First-principles data

compound & symmetry & case & method & result & lab value \\
\hline
magnesium metavanadate & I4/mmm, no. 139 & - & r2SCAN meta-GGA & volume 27.5 Å3/atom & MgV2O6 (C2/m): volume 11.28 Å³/atom (diffraction) \\
dimanganese boride & I4/mcm, no. 140 & spin-paired calculation & DFT (PBE) & incompressibility 321 GPa & - \\
barium antimonate & P$\bar{3}$1m, no. 162 & - & r2SCAN meta-GGA & ε$_{elec}$ from r2SCAN 3.21 & - \\
V$_{7}$O$_{15}$ & Cm, no. 8 & - & r2SCAN+U & volume 13.7 Å3/atom & - \\
Sr2YVO6 & P21/c & - & r2SCAN meta-GGA & calculated electronic band gap 2.00 eV & - \\
LaCO & C2/m, no. 12 & - & vdW-DF3-opt2 & volume 17.0 Å3/atom & - \\
Be$_{3}$Li$_{2}$KP$_{3}$ & P2$_{1}$/m, no. 11 & - & r2SCAN+rVV10 & volume 17.3 Å3/atom & - \\
Co$_{3}$OF$_{4}$ & Imm2, no. 44 & - & r2SCAN+U & largest local moment 2.62 μB; μ_0M_s 0.00 T; energy by which FM order is favored over the best competing order -26.7 meV per magnetic atom & - \\
Au$_{3}$Cu$_{2}$Ag$_{3}$S$_{4}$ & R$\bar{3}$m, no. 166 & - & DD-r2SCANH with spin-orbit coupling & calculated electronic band gap 1.75 eV & - \\
RhTcGeAs & P2$_{1}$/m, no. 11 & - & DFT (PBEsol) & E$_{f}$ -0.37 eV atom⁻¹ & - \\
1T-manganese dioxide & - & - & r2SCAN+rVV10 & energy by which FM order is favored over the best competing order -1 meV per magnetic atom & - \\
Cr3SeBr7 & P3m1 & - & r2SCAN+rVV10 & E$_{f}$ -1.03 eV atom⁻¹ & - \\
Ba3Ge15Si8 & Pm-3n & - & r2SCAN meta-GGA & E$_{f}$ -0.11 eV atom⁻¹ & - \\
Mn$_{4}$ZnS$_{5}$ & I$\bar{4}$, no. 82 & - & r2SCAN+rVV10 & magnetic moment 0.00 μ_B/atom & - \\
Rh$_{9}$Mg$_{2}$Ca$_{5}$B$_{2}$ & P$\bar{6}$m2, no. 187 & - & r2SCAN meta-GGA & E$_{f}$ -0.51 eV atom⁻¹ & - \\
Ta$_{2}$Li$_{4}$S$_{7}$ & C2/m, no. 12 & - & r2SCAN meta-GGA & E$_{f}$ -1.24 eV atom⁻¹ & - \\
SnMg$_{3}$ & Pm$\bar{3}$m, no. 221 & - & r2SCAN meta-GGA & magnetic moment 0.00 μ_B/atom & - \\
Mn$_{2}$NaSbO$_{6}$ & C2/m, no. 12 & - & r2SCAN meta-GGA & calculated electronic band gap 0.63 eV & - \\
Hf$_{3}$KTe$_{6}$ & R$\bar{3}$, no. 148 & spin-paired calculation & r2SCAN+rVV10 & incompressibility 21 GPa & - \\
Sn$_{3}$Cs$_{2}$Se$_{7}$ & C2, no. 5 & - & HSE06 hybrid DFT & calculated E$_{g}$^dir 1.71 eV & - \\
TlSbF$_{4}$ & Cmc2$_{1}$, no. 36 & - & r2SCAN+rVV10 & magnetic moment 0.00 μ_B/atom & - \\
Hg3ZnBr4 & P-1 & - & r2SCAN+D4 & density 6.85 g/cm³; E$_{hull}$ (compound itself excluded from the hull) 24 meV atom⁻¹ & - \\
ReLi$_{6}$O$_{6}$ & P$\bar{1}$, no. 2 & - & r2SCAN meta-GGA & E$_{f}$ -2.07 eV atom⁻¹ & - \\
SiAsO$_{3}$F & Pnma, no. 62 & - & an optimally tuned hybrid (PBE-based) & tuned short-range Fock exchange fraction α 33.1 %; Wannier spread Ω of the orbital used for tuning 0.84 Å² & - \\
La$_{4}$C$_{3}$ & I$\bar{4}$3d, no. 220 & - & HSE06 hybrid DFT & calculated electronic band gap 0.72 eV & - \\
NiCoSi & P6$_{3}$/mmc, no. 194 & - & r2SCAN meta-GGA & density 7.55 g/cm³; D(E$_{F}$) 0.41 per eV per atom & - \\
Nb5Co9Ga3Ge2 & P-4 & - & r2SCAN meta-GGA & E$_{f}$ -0.31 eV atom⁻¹ & - \\
Eu2HIF2 & P-3m1, #164 & - & r2SCAN+rVV10 & volume 19.5 Å3/atom & - \\
theta-aluminum oxide & - & - & AFQMC on cohesion (against r2SCAN) & change in cohesive energy on going from DFT to auxiliary-field QMC -0.01 eV atom⁻¹ & - \\
Cd$_{2}$CaAsP & P3m1, no. 156 & - & HSEsol & magnetic moment 0.00 μ_B/atom & - \\
Mn$_{2}$LiBO$_{4}$ & Pc, no. 7 & - & r2SCAN meta-GGA & density 4.04 g/cm³; E$_{hull}$ (compound itself excluded from the hull) 35 meV atom⁻¹; cohesive energy E$_{c}$ 5.40 eV atom⁻¹ & - \\
V$_{2}$CrGaO$_{6}$ & P1, no. 1 & - & r2SCAN+U & E$_{f}$ -2.37 eV atom⁻¹ & - \\